DFT results

| Compound | Space group | Case | Theory | Cell volume per atom [Å3/atom] | experiment |
|---|---|---|---|---|---|
| Zr$_{2}$TiSiO$_{8}$ | Cmm2 | - | rigid-ion Morse (force field) | 11.1 | - |
| InPd$_{6}$Au | P4/mmm | - | SevenNet-0 (machine-learned potential) | 16.4 | - |
| Li$_{5}$SbO$_{5}$ | C2/m | - | r²SCAN | 9.6 | volume 9.64 Å³/atom (diffraction) |
| Gd3Pd7BC | P63/mmc | - | PBE+U | 16.8 | - |
| Hg$_{2}$SSe | P3m1 | - | LDA | 26.5 | - |
| NiIrCo | P3m1 | - | SevenNet-0 (machine-learned potential) | 12.4 | - |
| Li$_{2}$TaNbO$_{6}$ | R$\bar{3}$ | +0.75% uniaxial strain parallel to [1$\bar{1}$00] | SevenNet-l3i5 (machine-learned potential) | 11.1 | - |
| body-centered cubic elemental rubidium | - | +2% uniaxial strain parallel to [001] | PET-OMAD-S (machine-learned potential) | 84.8 | unstrained Rb (Im-3m): volume 88.70 Å³/atom (90 K, diffraction) |
| Zn$_{2}$SnGeO$_{6}$ | R3 | +1.6% (0001) biaxial strain | PBEsol | 10.6 | - |
| CoAg | P-6m2 | - | PET-OMat-S (machine-learned potential) | 14.6 | - |
| cubic double perovskite caesium silver indium bromide | - | - | SevenNet-0+D3(BJ) (machine-learned potential) | 33.9 | - |
| rutile TiO2 | P42/mnm | +1.5% uniaxial strain along [001] | Buckingham (force field) | 10.2 | unstrained TiO2 (P42/mnm): volume 10.41 Å³/atom (diffraction) |
| Ni$_{2}$Ag$_{3}$Cu$_{2}$Ga | Pmmm | - | PET-OMat-S (machine-learned potential) | 14.1 | - |
| SnSiO4 | P21 | - | MACE-MPA-0 (machine-learned potential) | 15.7 | - |
| ZrTaTi$_{2}$Si$_{4}$ | Pmmm | -3.6% (100) biaxial strain | PET-OMAD-S (machine-learned potential) | 14.9 | - |
| NbTiRu2O8 | P2/m | - | PET-MAD-S 1.6 (machine-learned potential) | 10.8 | - |
| Ge$_{2}$As$_{2}$S$_{2}$Te$_{3}$ | Cm | - | PET-OMat-S (machine-learned potential) | 27.6 | - |
| ZrNb$_{3}$C$_{4}$ | R$\bar{3}$m | - | r²SCAN | 11.7 | - |
| wurtzite aluminium nitride | P6$_{3}$mc | +0.5% uniaxial strain parallel to [1$\bar{1}$00] | PET-OMAD-S (machine-learned potential) | 10.5 | unstrained AlN (P63mc): volume 10.43 Å³/atom (diffraction) |
| MnFe$_{2}$Ni$_{9}$ | P4/mmm | +1.5% (110) biaxial strain | PBEsol | 10.9 | - |
| HfGe2SiO8 | Pm | +1.6% biaxial strain in the (001) plane | SevenNet-0 (machine-learned potential) | 10.1 | - |
| fcc palladium | - | - | r²SCAN | 14.9 | volume 14.71 Å³/atom (diffraction) |
| Cd3HgSe2Te2 | P3m1 | - | SevenNet-l3i5+D3(BJ) (machine-learned potential) | 31.8 | - |
| Sn2Ge2Se3Te | P4/mmm | - | PBEsol | 25.2 | - |
| VCl3 | R-3 | - | PBE+D3(BJ) | 21.9 | volume 22.62 Å³/atom (diffraction) |
| Ruddlesden-Popper distrontium titanate | I4/mmm | +0.75% (100) biaxial strain | PBEsol | 13.5 | unstrained Sr2TiO4 (I4/mmm): volume 13.58 Å³/atom (diffraction) |
| B11 TiCu | - | P = 5 GPa | PBEsol | 13.4 | TiCu (P4/nmm) at ambient pressure: volume 14.22 Å³/atom (diffraction) |
| Al2Ni | P-3m1 | - | PBEsol | 13.5 | - |
| GeSi$_{3}$O$_{8}$ | P2/m | -3.6% uniaxial strain parallel to [100] | rigid-ion Morse (force field) | 8.5 | - |
| MgZnSi$_{2}$O$_{6}$ | R3 | - | rigid-ion Morse (force field) | 9.2 | - |
| CrAuO$_{2}$ | R$\bar{3}$m | P = 10 GPa | SevenNet-l3i5 (machine-learned potential) | 11.8 | - |
| SrNi$_{2}$Ge$_{2}$ | I4/mmm | - | PBE | 18.3 | - |